First-principles data

According to SCAN, hexagonal Fe7Ru [P-6m2, no. 187] (at 4 GPa) (remark: doubtful) has a volume per atom of 10 Å³/atom.
According to rev-vdW-DF2, orthorhombic CuBrCl [Imm2, no. 44] has a formation energy of -0.5 eV/atom.
According to WC, MoSi2-type CuZr2 has an electronic density of states near the Fermi level (within about 0.2 eV) of 0.603 states/eV per atom.
At the PBE level, rhombohedral B6Sb [R-3m, no. 166] shows a formation energy of 0.0 eV/atom.
According to PBE+U, trigonal LiHgCrF6 [P-31c, no. 163] has a volume per atom of 13 Å³/atom.
According to PBEsol, monoclinic In2GaAsSb2 [C2, no. 5] (C2 configuration, 56% heteroatomic pairs) has an electronic density of states near the Fermi level (within about 0.4 eV) of 0.505 states/eV per atom and an energy per atom referenced to the Imm2 atomic arrangement of 6.069 meV atom⁻¹.
According to PBE+D3(BJ), monoclinic Hf2VS6 [C2/m, no. 12] has a minimum first-shell coordination distance d_min of V of 2.396 Å and a largest V–ligand distance in the first coordination shell of 2.407 Å.
At the PBE+U level, rhombohedral Ba3CoMnO6 [R-3c, no. 167] shows a volume per atom of 15 Å³/atom.
According to CHGNet 0.3.0 (machine-learned potential), hexagonal Li8CoO6 [P63cm, no. 185] (uniaxial strain ∥ [0001]: +1%) has a strain energy per atom of 0.222 meV atom⁻¹ and a uniaxial stress (tension positive) of 0.734 GPa.
At the PBEsol level, tetragonal FeCo2Ni2 [I4/mmm, no. 139] shows a total magnetic moment per atom of 1.4 μB/atom.
According to BLYP, rhombohedral Fe3Co3Si2 [R3m, no. 160] ((0001) biaxial strain, ε = -0.5%) has an electronic density of states near the Fermi level (within about 0.2 eV) of 0.515 states/eV per atom, a spin polarization near EF of -18.21 % and a largest local spin magnetic moment μ_spin of 2.708 μB.
According to revTPSS, cubic Au2P [Fd-3m, no. 227] has a volume per atom of 18 Å³/atom.
At the B3PW91 level, rock-salt CaSe [Fm-3m] (+2.25% shear strain between [001] and [110]) shows a theoretical energy band gap of 3.3 eV. Experimentally, unstrained CaSe (NaCl type, Fm-3m) has a band gap of 3.85 eV (single crystal, 2 K, indirect, X conduction band to Gamma valence band).
At the LDA level, tetragonal FePdPt2 [P4/mmm, no. 123] (remark: not the ground state) shows a theoretical energy band gap of 0.0 eV.
At the BLYP level, orthorhombic Ti3NbSi8 [Amm2, no. 38] shows a volume per atom of 16 Å³/atom.
According to r²SCAN+rVV10, hexagonal MoVSe4 [P-6m2, no. 187] (in the MoVS4 lattice) has a total magnetic moment per atom of 0.2 μB/atom.
According to PBEsol, rhombohedral Sn3PtS8 [R-3m, no. 166] ((0001) biaxial strain, ε = +1.6%) (remark: without LO-TO splitting) has a highest optical phonon frequency at Γ of 337 cm-1.
At the PBEsol level, orthorhombic InAgO [Cmme, no. 67] (at 6 GPa) shows a lattice constant a of 6.974 Å, a b-axis length of 8.653 Å, a c-axis length of 3.236 Å, a volumetric mass density of 8.119 g/cm³, an average nearest-neighbor distance of 2.139 Å and a mean distance d_avg of the 2 nearest atoms from the Ag site of 2.106 Å.
According to r2SCAN, orthorhombic InCuSe [Pma2, no. 28] has a theoretical energy band gap of 0.0 eV.
According to PET-OMAD-S (machine-learned potential), Rh has a volume per atom of 13 Å³/atom. In the lab, Rh (Fm-3m) shows a volume of 13.75 Å³/atom (diffraction).
At the MACE-MPA-0 (machine-learned potential) level, orthorhombic NiVAs2 [Pmn21, no. 31] shows a bulk elastic modulus of 110 GPa.
According to PBE+D3(BJ), trigonal In3GaTe2Se2 [P3m1, no. 156] ((0001) biaxial strain, ε = -1.2%) has a strain energy per atom of 1.915 meV atom⁻¹ and a ⟨σ∥⟩ (tension positive) of -0.836 GPa.
At the PBE level, hexagonal TiMoN2 [P63/mmc, no. 194] ((0001) biaxial strain, ε = -1%) (remark: without LO-TO splitting) shows a highest optical phonon frequency at Γ of 604 cm-1.
At the PBEsol level, tetragonal Pb2AlTaO6 [P4/mmm, no. 123] shows a hole effective mass (harmonic mean over directions) of 0.457 m_0.